Task: estimate the r2SCAN+rVV10 result for AsMgPSr₂ (space group Cmc2₁).
Answer: shear modulus G 29.0 GPa, E-modulus 71.8 GPa, Poisson ratio 0.24, crystal density 3.69 g cm⁻³, modulus of hydrostatic compression 44.9 GPa and A^U 0.52

Q: What does r2SCAN+U give for CrO₂₄P₆Sb₃ (space group R3)?
A: The shear modulus G is 51.4 GPa, the E-modulus is 125 GPa, the Poisson ratio is 0.21, the crystal density is 3.71 g cm⁻³, the modulus of hydrostatic compression is 72.3 GPa and the A^U is 0.53.

Q: What does r2SCAN+rVV10 give for CaGa₂I₆ (space group R3)?
A: The shear modulus G is 6.9 GPa, the E-modulus is 17.1 GPa, the Poisson ratio is 0.24, the crystal density is 4.37 g cm⁻³, the modulus of hydrostatic compression is 10.6 GPa and the A^U is 1.1.

Task: estimate the r2SCAN+U result for cobalt fluoride (CoF₂) (space group Pnma).
Answer: shear modulus G 24.4 GPa, E-modulus 59.1 GPa, Poisson ratio 0.21, crystal density 4.46 g cm⁻³, modulus of hydrostatic compression 25.7 GPa and A^U 2.5
In the lab, CoF2 (P42/mnm) shows a shear modulus of 39.2 GPa (single crystal, Voigt-Reuss-Hill average of measured single-crystal constants), a density of 4.46 g/cm³ (298 K) and a bulk modulus of 108.7 GPa. In the lab, CoF2 (rutile, P42/mnm) shows a Poisson's ratio of 0.347 (298 K, Hill average from single-crystal elastic constants, ultrasonic pulse).

Task: estimate the r2SCAN+U+rVV10 result for Br₆InMnSc (space group P312).
Answer: shear modulus G 7.5 GPa, E-modulus 20.0 GPa, Poisson ratio 0.33, crystal density 4.02 g cm⁻³, modulus of hydrostatic compression 17.5 GPa and A^U 2.7

Task: estimate the DFT-r2SCAN result for CoFe₃ (space group Pmma).
Answer: shear modulus G 100 GPa, E-modulus 257 GPa, Poisson ratio 0.28, crystal density 8.20 g cm⁻³, modulus of hydrostatic compression 197 GPa and A^U 0.49

Task: estimate the DFT-r2SCAN result for AlAuCe (space group Pnma).
Answer: shear modulus G 31.0 GPa, E-modulus 81.8 GPa, Poisson ratio 0.32, crystal density 8.99 g cm⁻³, modulus of hydrostatic compression 75.8 GPa and A^U 0.62

Task: estimate the r2SCAN+rVV10 result for Bi₂OSr₄ (space group P2₁/m).
Answer: shear modulus G 17.7 GPa, E-modulus 43.8 GPa, Poisson ratio 0.24, crystal density 5.49 g cm⁻³, modulus of hydrostatic compression 26.0 GPa and A^U 1.4